Calculated properties

formula  space group  system  measured  method  remark  result
magnesium zinc oxide (MgZnO2)  Cm  2 GPa  MgZnO2 (alloy, P63mc): band gap = 4.5 eV (film)  HSE06@PBE  -  calculated minimum direct band gap 3.781 eV
niobium chromium silicide (NbCrSi)  P-62m  -  -  PW91  -  DOS near E_F (about ±0.2 eV) 0.523 states/eV per atom
sodium nickel oxide (Na2NiO2)  Immm  uniaxial [100] strain of +3%  -  PBEsol  -  frequency of the lowest Γ-point optical mode (negative values denote imaginary frequencies) 141.9 cm^-1
FeCoNi2  Pmmm  -1% biaxial strain in the (001) plane  -  PBEsol  -  net magnetization 1.38 μB per atom
SnGe  Cm  -  -  SCAN  -  DOS near E_F (about ±0.4 eV) 0.125 states/eV per atom
strontium titanium molybdenum oxide (Sr2TiMoO6)  I4/m  -  -  PBEsol  -  net magnetization 0.00 μB per atom
Bi2Sb2SeTe5  Cm  uniaxial ε_[010] = +4.5%, ε_⊥ = 0  -  HSE06@PBE  doubtful: the gap is so narrow that the bands may be crossed or inverted  calculated minimum direct band gap 0.132 eV
yttrium aluminum nitride (YAlN2)  P-6m2  -  -  RPBE  -  mean atomic volume 14.4 Å^3/atom
B2NP  R3m  biaxial ε_∥ = +0.8%, (11-20) plane  -  PBEsol  -  unit cell dimension a 2.908 Å; unit cell dimension c 14.53 Å; crystal density 3.135 g/cc; average nearest-neighbor distance 1.688 Å; distance from phosphorus to the closest atom in its first coordination shell 1.851 Å; maximum first-shell P–neighbour separation r_max 1.976 Å
tungsten nitride (WN)  P6_3mc  biaxial ε_∥ = -1.2%, (0001) plane  -  PBEsol  -  frequency of the lowest Γ-point optical mode (negative values denote imaginary frequencies) 78.02 cm^-1
Pb4SSe2Te  Pmmm  -  -  PBEsol  -  mean atomic volume 28.9 Å^3/atom
Sc2NF2Br  P-6m2  -  -  PBEsol  -  electron band mass 3.61 mₑ